First-principles data

Crystal & Symmetry & Case & Method & Remark & Result & measured \\
\hline
gamma-MoC & - & - & PBE & - & lattice parameter a 2.914 Å; lattice parameter c 2.822 Å; crystal density 8.640 g/cm3; mean distance to the closest neighbouring atom 2.196 Å; Mo–neighbour distance averaged over the 6 closest atoms 2.196 Å & a = 2.901, c = 2.786 Å (hexagonal, diffraction database reference), density = 8.774 g/cm³ (WC type, 298 K, theoretical, from lattice constants) \\
CuPt-ordered Ga2AsSb & R3m & (11-20) surface, 10.4 Å film & PBE & - & calculated lowest direct band-gap energy E$_{dir}$ 0.556 eV & bulk GaAs0.5Sb0.5 (alloy, F-43m): band gap = 0.81 eV \\
monoclinic PdNi$_{2}$ & C2/c & - & EAM (force field) & without LO-TO splitting & ω$_{max}$(Γ) 268 cm-1 & - \\
hessite (Ag$_{2}$Te) & - & - & r2SCAN & doubtful & mean density of states in a window of roughly ±0.4 eV centred on E$_{F}$ 0.041 states/eV per atom & - \\
monoclinic LiNiP$_{2}$O$_{7}$ & C2 & V$_{\mathrm{P}}^{×}$ center, supercell size: 33 atoms & r2SCAN+rVV10 & - & mean density of states in a window of roughly ±0.4 eV centred on E$_{F}$ 0.210 states/eV per atom; spin polarization near the Fermi level -21.86 %; net magnetic moment of the simulation cell (spin only) 3.908 μ_B; maximum spin magnetic moment on a single atom 1.604 μ_B & - \\
trigonal GeBi$_{2}$Sb$_{2}$Te$_{7}$ & P3m1 & Pb$_{\mathrm{Sb}}$ center (site 2 of 2), dopant: Pb, 25% & rev-vdW-DF2 & doubtful & lattice parameter c 24.05 Å & - \\
monoclinic Ir$_{3}$Te$_{2}$Se$_{4}$ & Cm & - & AM05 & doubtful: it includes the strain energy of another functional's geometry & E$_{mix}$ (ref. IrTe$_{2}$ and IrSe$_{2}$, both C2/m) 8.781 meV/atom & - \\
In5NP2As2 & Cm & neutral In-on-As antisite (site 2 of 2), 30-atom cell & RPBE & doubtful & net magnetic moment of the simulation cell (spin only) 0.415 μ_B; maximum spin magnetic moment on a single atom 0.057 μ_B & - \\
monoclinic ordered Mg$_{0.5}$Zn$_{0.5}$Cl$_{2}$ & Pc & - & r2SCAN & - & E$_{mix}$ (ref. ZnCl$_{2}$ and MgCl$_{2}$, both Pna21) 1.407 meV/atom & - \\
3R-MoSe$_{2}$ & - & free-standing 2D crystal, thickness of 2 layers & PBE+D3(BJ) & - & calculated energy gap 1.09 eV & MoSe2 (3-layer polytype, R3m): optical gap = 1.4 eV (nanostructure, 2 layers, 4 K, photoluminescence) \\
GeBiSbTe4 & P2 & - & PW91 & doubtful: it includes the strain energy of another functional's geometry & E$_{form}$ -0.06 eV atom⁻¹ & - \\
CdZnSiO4 & I212121 & Sb substituting for Si, 1 in 4 & PBEsol & doubtful & substitution energy E$_{sub}$ 5.63 eV & - \\